r²SCAN+rVV10 predicts that a gallium-on-tin substitution in Cu4ZnSn (F-43m, #216) (substituted fraction x = 1/4) has a density of states within about 0.4 eV of the Fermi level of 0.306 states/eV per atom. GGA-PBEsol predicts that Si substituting for As (site 1 of 3) in CaPtAs (I41md) (8.33% Si) has a density of states within about 0.4 eV of the Fermi level of 0.406 states/eV per atom. r²SCAN gives the (110) facet of Hf2MoRu (P4/mmm, #123) (11.4 Å slab) a calculated band gap of 0.00 eV. SevenNet-l3i5+D3(BJ) (machine-learned potential) gives ZrGeO4 (I41/amd) a shear modulus (Hill average) of 80.33 GPa, a Young's modulus (Hill average) of 212.5 GPa, an elastic constant C11 of 348.6 GPa, an elastic constant C12 of 75.82 GPa, an elastic constant C13 of 138.7 GPa and an elastic constant C33 of 416.4 GPa. r²SCAN gives a (110)-oriented film of ScPtAgZn (roughly 9 Å in thickness, outermost Ag sites occupied by Cd) a work function of 3.95 eV. r²SCAN gives a neutral indium vacancy (site 1 of 2) in BaIn2Te4 (P4/nbm, #125) (supercell of 28 atoms) a mean outward shift of the defect site's first shell of neighbours of -0.273 Å and a largest shift of a host atom of 0.999 Å. optB88-vdW predicts that AgAuCu2In8 (I4/mmm, #139) (remark: doubtful: it includes the strain energy of another functional's geometry) has an energy of mixing from AuCuIn4 and AgCuIn4 in the P4/mmm structure of 1.355 meV/atom. GGA-PBEsol gives Be2GeSiAs3P (P1, #1) a mean electron mass of 0.30 m_e. HSE06+D3(BJ) predicts that a freestanding sheet of Hf3Ti2S5Se5 (Cm, #8) (2-layer slab) has a calculated band gap of 0.81 eV. OFR2 predicts that a neutral tantalum vacancy in NaBi2TaO6 (R3, #146) (40-atom cell, chemical potentials of the pure elements) (remark: doubtful: it includes the strain energy of another functional's geometry) has a defect formation energy of 12.99 eV. Experimentally, MnBi2Se4 (C2/m) has an ordered moment of 3.45 μB (single crystal, for Mn, 4.2 K, single-crystal neutron diffraction). HSE gives MnBi2Se4 (I41/amd, #141) a calculated widest gap near the Fermi level of 1.739 eV, a calculated gap between filled and empty levels of 1.739 eV and a largest spin moment on one atom of 4.417 μB. When undoped YVO4 (I41/amd) is measured, the band gap is 3.8 eV. DD-RSH-CAM gives a silver-on-yttrium substitution in scheelite-type yttrium orthovanadate (substituted fraction x = 1/4) (remark: doubtful) a calculated widest gap near the Fermi level of 2.797 eV. r²SCAN gives a neutral antimony vacancy (5-fold site) in a sheet of BiSb2GaSe6 (supercell of 20 atoms) a net spin moment of the cell of 1 μB and a largest spin moment on one atom of 0.311 μB. Experiment gives bulk Co (P63/mmc) a band gap of 0 eV (a metal, no gap). LDA predicts that the (0001) facet of Co (cobalt) (P6/mmm, #191) (3.2 Å slab) has a calculated band gap of 0.00 eV. optB88-vdW predicts that the (10-10) surface of hcp Ba (P63/mmc) (7.5 Å film) (remark: doubtful: it includes the strain energy of another functional's geometry) has a surface energy of 0.41 J/m2. optB88-vdW predicts that HfTaSnS6 (P3m1, #156) has a density of states within about 0.4 eV of the Fermi level of 0.239 states/eV per atom. GGA-PBEsol predicts that WCrO4 (Cmmm, #65) (remark: not the ground state) has a calculated band gap of 0.00 eV. r²SCAN predicts that Au3AgSn2 (Cmcm) has a lattice constant a of 12.25 Å, a lattice constant b of 7.534 Å, a lattice constant c of 5.713 Å, a density of 11.79 g/cm³, a mean distance to the nearest neighbour of 2.808 Å and a shortest distance between two atoms of 2.803 Å. GGA-PBEsol predicts that InGeI3 (Cmcm, #63) has a transverse speed of sound in a polycrystal of 1.387 km/s and an elastic Debye temperature of 141.9 K. HSE predicts that the (110) facet of ScZr2Fe (Pnma, #62) (7.7 Å slab) has a work function of 3.08 eV. GGA-PBEsol predicts that a silicon-on-nitrogen substitution (site 1 of 3) in InAl5N3P3 (P3m1, #156) (substituted fraction x = 1/12) has a lattice constant a of 3.551 Å, a lattice constant c of 17.66 Å, a mean distance from the doped site to its 4 nearest neighbours of 2.323 Å and a change in volume per atom of 3.519 %. SOGGA gives VW3CN3 (P3m1, #156) a density of states within about 0.4 eV of the Fermi level of 0.415 states/eV per atom. r²SCAN+SOC gives the (10-10) surface of Pd6SnSb2 (P-62m) (12.9 Å film) a surface energy of 1.04 J/m2. GGA-PBEsol predicts that Zn substituting for Si (5-fold site) in Ba2Au4AgSi3 (C222) (1 in 9) has a substitution energy of 0.06 eV. HSE predicts that the (11-20) surface of In3Te (R-3m) (6.2 Å film) has a calculated band gap of 0.00 eV. SOGGA gives CoPtNi3Al3 (Amm2, #38) a density of states within about 0.4 eV of the Fermi level of 0.692 states/eV per atom. r²SCAN gives an indium-on-bismuth substitution (site 1 of 2) in La8SnBi4Te3 (R-3m, #166) (substituted fraction x = 1/8) a lattice constant a of 9.324 Å, a lattice constant c of 22.83 Å, a mean distance from the doped site to its 6 nearest neighbours of 3.308 Å and a change in volume per atom of -0.232 %. r²SCAN+D4 predicts that the (11-20) facet of InGa2AlO6 (R-3, #148) (7.8 Å slab) has an electron affinity of 4.83 eV. HSE gives a (010)-oriented film of Pt5In (roughly 12 Å in thickness, outermost Pt sites occupied by Ag) a calculated band gap of 0.00 eV. r²SCAN predicts that a cobalt-on-nickel substitution in Ni6CuIn5 (P-6m2, #187) (substituted fraction x = 1/18) has a substitution energy of 0.86 eV. Experiment gives SnSSe (alloy, P-3m1) a band gap of 1.59 eV (nanostructure, diffuse reflectance). HSE06+D3 predicts that a freestanding sheet of SnSSe (C2/c, #15) (3-layer slab) has a calculated band gap of 1.85 eV. r²SCAN gives Ba7PbSi4O16 (Pm, #6) an energy of mixing from Ba2SiO4 and Pb2SiO4 in the Pnma structure of 3.669 meV/atom.